Computed values

When tetragonal CdGa2SiAs4 in I-42m is calculated with HSE06+D3, the volume is 22.5 Å³ per atom.
We ran r2SCAN+D4 on Nb2Te in P21/m and found that its volume is 21.2 Å³ per atom.
We ran r²SCAN on Ag24CdSn7 in Imm2 and found that its volume is 18.7 Å³ per atom.
When rhombohedral Ba7Sn(BO3)6 in R-3 is calculated with r²SCAN, the volume is 14.9 Å³ per atom. As measured, it has a volume of 14.82 Å³/atom (293 K, diffraction).
When Sc4Co7Ge6 in Im-3m is calculated with r²SCAN, the volume is 14.0 Å³ per atom.
We ran r²SCAN on ruarsite (RuAsS) and found that its volume is 16.2 Å³ per atom.
We ran r²SCAN on HfMoN in P4/nmm and found that its volume is 13.1 Å³ per atom.
We ran r2SCAN+U on monoclinic copper magnesium manganese oxide Cu15Mg8MnO32 in C2/m and found that its volume is 11.1 Å³ per atom.
We ran r²SCAN on orthorhombic scandium rhodium antimonide ScRhSb in Pnma and found that its volume is 19.2 Å³ per atom.
When Ag16Mg8Ga7SbF56 in C2/m is calculated with r²SCAN, the volume is 13.1 Å³ per atom.
We ran r2SCAN+rVV10 on orthorhombic tantalum rhodium phosphide TaRhP in Pnma and found that its volume is 14.0 Å³ per atom.
We ran HSE on tetragonal barium zirconium oxide Ba4Zr3O10 in I4/mmm and found that its volume is 15.6 Å³ per atom.
We ran r2SCAN+rVV10 on rhombohedral cadmium aluminum selenide Cd3Al2Se6 in R3 and found that its volume is 27.1 Å³ per atom.
When rhombohedral bismuth scandium telluride BiScTe3 in R3m is calculated with r2SCAN+D4, the volume is 32.5 Å³ per atom.
We ran r²SCAN on tetragonal BaCaAlO3Cl in P4/nmm and found that its volume is 15.1 Å³ per atom.
When orthorhombic Ag2CdSiSe4 in Pmn2_1 is calculated with r²SCAN, the volume is 25.6 Å³ per atom.
We ran r²SCAN on Gd3YMo6O24 in P1 and found that its volume is 13.7 Å³ per atom.
When monoclinic barium cadmium oxide Ba2CdO3 in C2/c is calculated with r²SCAN, the volume is 19.2 Å³ per atom.
When hexagonal chromium niobium sulfide CrNb4S8 in P6_3/mmc is calculated with r²SCAN, the volume is 18.0 Å³ per atom.
We ran r²SCAN on tetragonal bismuth indium oxide BiInO4 in I4_1md and found that its volume is 13.4 Å³ per atom.
We ran r²SCAN on FeSi23O48 in C2 and found that its volume is 12.7 Å³ per atom.
We ran r2SCAN+U on Cu16Cd7PdO32 in I-4 and found that its volume is 10.6 Å³ per atom.
We ran r2SCAN+rVV10 on MgAl2O4 spinel in Fd-3m and found that its volume is 9.4 Å³ per atom. When it is measured, the volume is 9.87 Å³/atom (diffraction).
When orthorhombic Pr-Ni-Sn compound Pr3Ni2Sn7 in Cmmm is calculated with r²SCAN, the volume is 24.3 Å³ per atom.